Computed values

With r2SCAN+U, we obtain for AlCr2V3O12 in C2/m, No. 12 a G of 80 GPa and a Young's modulus E of 206 GPa. Calculations on Hf4Pd3Se in Amm2, No. 38 with r2SCAN yield a total magnetic moment per atom of 0.0 μB per atom. Measurements on FeInO3 (P63/mmc) find a volume of 11.67 Å³/atom (296 K, diffraction). With r2SCAN+U, we obtain for FeInO3 in Pnma, No. 62 a mean atomic volume of 11 Å^3/atom. Calculations on Rb2Mn3Te4 in Ibam, No. 72 with r2SCAN+rVV10 yield a computed band gap of 1.9 eV. With r2SCAN, we obtain for Rh3AgIn4 in P4/mmm, No. 123 an enthalpy of formation of -0.4 eV/atom. Calculations on NbMo4Ge10 in I4/mmm, No. 139 (spin-orbit: if heavy) with phonons alone in r2SCAN, at 300 K yield a phonon-limited electrical resistivity at room temperature (r2SCAN, including any spin-orbit correction) of 28.35 uOhm cm and an electronic mean free path ℓ at room temperature from r²SCAN, with any spin–orbit coupling correction included of 15.6 nm. With r2SCAN+U, we obtain for Li2MnSi2O6 in Fdd2 an enthalpy of formation of -2.8 eV/atom. With r2SCAN, we obtain for Sc2B2C in R-3m, No. 166 a computed band gap of 0.0 eV. With anisotropic Eliashberg theory in r2SCAN, we obtain for NiRuBe2 in Fm-3m, No. 225 (spin-orbit: if heavy) an anisotropic Eliashberg T_c (r2SCAN, with any spin-orbit correction) of 1.6 K. With r2SCAN+rVV10, we obtain for PbLa2S4 in I-42d, No. 122 an enthalpy of formation of -2.0 eV/atom. Calculations on ScSbO4 in Cmmm with r2SCAN yield a density of 5.38 g cm⁻³, an energy relative to the most stable decomposition products of -83 meV/atom and a cohesive energy (E_coh) of 5.54 eV/atom. Calculations on BiVO3 in P2_1/c, No. 14 with r2SCAN+U yield a density of 8.51 g cm⁻³ and an energy relative to the most stable decomposition products of 57 meV/atom. With r2SCAN, we obtain for BiCdO3 in R3 a density of 8.47 g cm⁻³, an energy relative to the most stable decomposition products of 5 meV/atom and a cohesive energy (E_coh) of 3.54 eV/atom. Calculations on the (1 0 1) Mo3B4 surface in Immm, No. 71 with PBEsol yield a specific surface energy of 2.4 J m⁻². With HSEsol, we obtain for BaAl4C2N2 in P4_2/m, No. 84 an enthalpy of formation of -0.7 eV/atom. Calculations on InAlP2 in P-4m2, No. 115 with r2SCAN+rVV10 yield a density of 3.71 g cm⁻³, an energy relative to the most stable decomposition products of 19 meV/atom and a cohesive energy (E_coh) of 3.89 eV/atom. With Boltzmann equation in PET-MAD, on a structure that the potential relaxed and DFT didn't, we obtain for KZnGa3P4 in R3m, No. 160 (temperature: 300) a coherence fraction κ_C/κ_L at room temperature (MLIP, BTE) of 1.20 %, a fractional four-phonon scattering rate Γ_4/Γ_tot of heat-carrying phonons at room temperature from the Boltzmann transport equation (BTE) using an ML interatomic potential of 17.1 %, a phonon mean free path at 50% cumulative lattice thermal conductivity at room temperature (BTE, machine-learning potential) of 30.6 nm, a κ_ph(300 K) along a from Boltzmann transport with a machine-learned force field of 11.18 W/m·K, a κ_lat along the b axis at room temperature from the phonon Boltzmann equation with a machine-learned potential of 11.18 W/m·K and a MLIP-based BTE lattice thermal conductivity along c at room temperature of 1.71 W/m·K. With r2SCAN+U, we obtain for Cu3O4 in Cmmm, No. 65 a maximum local magnetic moment of 0.33 μB, a magnetization of 0.13 T, a magnitude of the spin polarisation of the Fermi-level density of states of 100 % and an energy gain of the FM state over the most stable alternative spin configuration of 5 meV per magnetic atom. With Boltzmann equation in r2SCAN, we obtain for BeAl2SiO6 in Pnma, No. 62 a coherence fraction κ_C/(κ_P + κ_C) at room temperature from r2SCAN BTE calculations of 5.01 %, a max-to-min anisotropy ratio of the phonon thermal conductivity at room temperature from r²SCAN BTE calculations of 1.34, a smallest principal value of the lattice thermal conductivity tensor at room temperature calculated with the r²SCAN functional of 15.7 W/m·K, a mean phonon Γ/ω at room temperature (r2SCAN BTE) of 0.76 % and a Tr(κ_L)/3 at room temperature from DFT (r2SCAN) and the Boltzmann transport equation of 17.55 W/m·K. With r2SCAN+U, we obtain for ZrW3O8 in P3m1, No. 156 a G of 111 GPa and a Young's modulus E of 283 GPa. With HSE06, we obtain for CrTi3(PO4)6 in R3, No. 146 a mean atomic volume of 13 Å^3/atom. With Boltzmann equation in r2SCAN+rVV10, we obtain for potassium pentavanadate (K3V5O14) in P-1, No. 2 (temperature: 300) an average κ_lat (r2SCAN+vdW, 300 K) of 0.82 W/m·K, a lattice thermal conductivity along the least conductive direction at room temperature (BTE, r2SCAN) of 0.61 W/m·K, a max-to-min anisotropy ratio of the phonon thermal conductivity at room temperature from r²SCAN BTE calculations of 1.64, a mean phonon Γ/ω at room temperature (r2SCAN BTE) of 4.85 % and a coherence fraction κ_C/(κ_P + κ_C) at room temperature from r2SCAN BTE calculations of 35.67 %. With Boltzmann equation in PET-MAD, on a structure that the potential relaxed and DFT didn't, we obtain for CaOs2O6 in P-31m, No. 162 (temperature: 300, grain: 50) a mean LTC at room temperature (phonon Boltzmann equation, machine-learned force field) of 6.70 W/m·K, a maximum directional lattice thermal conductivity κ_lat at room temperature (BTE with MLIP force constants) of 8.55 W/m·K, a lattice thermal conductivity along the least conductive direction at room temperature (BTE, machine-learned potential) of 3.00 W/m·K, a lattice thermal conductivity anisotropy ratio κ_max/κ_min at room temperature (BTE, machine-learned potential) of 2.85, an average isotopically pure lattice thermal conductivity at room temperature (BTE, machine-learning potential) of 6.75 W/m·K and an average phonon linewidth-to-frequency ratio at room temperature from the Boltzmann transport equation with a machine-learned interatomic potential of 1.75 %. Calculations on the (001) surface of NaCaMgSbO in Pmmm with r2SCAN+rVV10 yield a specific surface energy of 0.6 J m⁻².